First-principles data

formula & space group & case & theory & remark & result & experiment \\
\hline
hexagonal-diamond Ge & P63/mmc & at 1.5 GPa & Tersoff (force field) & without LO-TO splitting & ω_max(Γ) 338 cm^-1 & Ge (4-layer polytype, P63/mmc) at ambient pressure: highest zone-centre phonon = 299 cm⁻¹ (powder, Raman) \\
alpha-Ga2O3 & R-3c & -1.5% (0001) biaxial strain & WC & - & calculated VBM–CBM gap 2.87 eV & unstrained Ga2O3 (α, corundum, R-3c): band gap = 5.1 eV \\
MgAl2TiO6 & R-3 & - & PBEsol & doubtful & CBM effective mass 2.66 mₑ & - \\
Be2ZnCd3O6 & P1 & - & PBEsol & - & CBM effective mass 0.18 mₑ & - \\